chalcopyrite InAgSe$_2$ [I$\bar{4}$2d]
functional: r²SCAN
volume: 28 Å³/atom
experiment: volume 27.27 Å³/atom (diffraction)

Sn$_2$PbCa$_3$O$_9$ [P$\bar{3}$m1]
functional: GGA-PBEsol
energy of formation: -2.0 eV/atom